MACE-MPA-0 (machine-learned potential) run on Ti6Fe2Co3Ir [#107], (110) biaxial strain, ε = -3% finished: strain energy Es = 14.49 meV/atom, direction-averaged in-plane stress σip (positive for tension) = -5.536 GPa
PET-OMat-S (machine-learned potential) run on BaSrH2Br4 [P1], P1 order with 67% unlike pairs finished: formation energy per atom = -1.74 eV atom⁻¹
r2SCAN run on Mg2ZnSe2Te [#36] finished: theoretical direct band gap = 2.788 eV
SevenNet-l3i5 (machine-learned potential) run on HgZrF6 [#163] (remark: without LO-TO splitting) finished: highest-frequency Γ mode without LO–TO splitting = 614 cm-1
r2SCAN run on Ti8InC4 [#87] finished: atomic volume = 13.8 Å3/atom
HISS run on Ti5Ir [C2/m] finished: atomic volume = 16.1 Å3/atom
HSE06 run on TaCr2BC [#26] finished: theoretical Eg = 0.00 eV
HSE06 run on Ga4SSe5 [#12] (remark: doubtful: it includes the strain energy of another functional's geometry) finished: formation energy per atom = -0.44 eV atom⁻¹
PBEsol run on Cu3Co4Si [I4/mmm] finished: atomic volume = 10.6 Å3/atom
HSE06+D3 run on C4H3N3 [#7] finished: theoretical direct band gap = 5.635 eV
PBEsol run on Y4Co3Zn [#25], (010) biaxial strain, ε = +0.5% finished: cell parameter a = 3.984 angstrom, lattice parameter b = 3.945 angstrom, lattice constant c = 10.31 angstrom, ρ_calc = 6.127 g cm⁻³, average nearest-neighbor distance ⟨dNN⟩ = 2.593 angstrom, shortest Y–X distance (X in the first shell) = 2.778 angstrom
SG4 run on AgAuGa2Se4 [#82], uniaxial strain ∥ [100]: +0.75% finished: atomic volume = 24.2 Å3/atom
r2SCAN+rVV10 run on Ni6Au2SnPb11 [#6] finished: near-Fermi-level density of states (DOS, window half-width ≈ 0.4 eV) = 0.457 states/eV per atom
PET-MAD-S 1.6 (machine-learned potential) run on Au8Ag3 [#12], (001) biaxial strain, ε = +3% finished: atomic volume = 18.0 Å3/atom
BLYP run on VCo6Ge [P4/mmm] finished: total magnetic moment per atom = 0.58 μB per atom
PBEsol run on MnCuSi [#8] (remark: doubtful) finished: atomic volume = 11.4 Å3/atom
r2SCAN run on V10CuAu [#12], under +1.5% shear between [010] and [100] finished: near-Fermi-level density of states (DOS, window half-width ≈ 0.4 eV) = 1.018 states/eV per atom, strain energy Es = 0.621 meV/atom, shear stress τ = 0.999 GPa
HSE06 run on RuIn3 [#136], uniaxial strain ∥ [100]: -2.4% finished: lattice constant c = 7.352 angstrom, ρ_calc = 8.360 g cm⁻³, average nearest-neighbor distance ⟨dNN⟩ = 2.647 angstrom, shortest In–X distance (X in the first shell) = 2.607 angstrom, maximum distance from In to its first-shell neighbors = 2.808 angstrom, average lateral strain = 0.828 % [measured: unstrained RuIn3 (P42/mnm): a = 7.003, c = 7.247 Å (diffraction)]
SevenNet-0 (machine-learned potential) run on In3GaPAs3 [Cm], +2% biaxial strain in the (001) plane finished: atomic volume = 27.8 Å3/atom
HSE06 run on Al5Ga3N8 [#21], uniaxial strain ∥ [100]: +0.75% finished: maximum distance from Ga to its first-shell neighbors = 2.095 angstrom, average lateral strain = -0.137 %
HISS run on Pd4Ag3Sn2 [#12] finished: near-Fermi-level density of states (DOS, window half-width ≈ 0.2 eV) = 0.217 states/eV per atom
MACE-MPA-0 (machine-learned potential) run on Mn2FePtPd2 [#99] (remark: not the ground state) finished: frequency of the lowest Γ-point optical mode (negative values denote imaginary frequencies) = 72.47 cm-1
HSE06 run on WPbO4 [#198] finished: theoretical direct band gap = 5.710 eV [measured: WPbO4 (I41/a): band gap 4.7 eV (thermoluminescence and photocurrent)]
MS1 run on RbFeF6 [#148] finished: atomic volume = 15.9 Å3/atom
PBEsol run on Li2TlGaSe4 [#121] finished: direction-averaged hole mass mh (harmonic mean) = 0.325 m_0
r2SCAN run on Ca3WO6 [P21/c], +1.2% uniaxial strain along [100] finished: median of the energy distribution of optical transitions = 8.346 eV, strain energy Es = 0.848 meV/atom, uniaxial stress (tension positive) = 2.023 GPa
r2SCAN run on Y2Ru3Cu [#166], (0001) biaxial strain, ε = +3.6% finished: perpendicular strain ε⊥ along the (0001) normal = -3.245 %
r2SCAN-L run on N [#2] finished: conduction-band effective mass = 1.46 m_0
MACE-MPA-0 (machine-learned potential) run on ZnWN2 [#194] (remark: doubtful: it relaxed to a cell whose proportions differ from the given one's by over 8%) finished: frequency of the lowest Γ-point optical mode (negative values denote imaginary frequencies) = -72.64 cm-1
SevenNet-l3i5+D3(BJ) (machine-learned potential) run on C16H22Br6F2N2Pb [#2] finished: frequency of the lowest Γ-point optical mode (negative values denote imaginary frequencies) = 11.67 cm-1
DD-r2SCANH run on Sr2AgO2I [#166], in the unit cell of Sr2AgO2Br finished: strong-absorption edge at α = 10 × 10⁴ cm⁻¹ = 5.098 eV, 589 nm reflectivity = 10.33 %, index of refraction n for 589 nm light = 1.947, 589 nm extinction coefficient = 0.000, index of refraction n for 193 nm light = 2.147, 193 nm extinction coefficient = 0.424
PET-OMat-S (machine-learned potential) run on B2PAs [#156] finished: atomic volume = 12.9 Å3/atom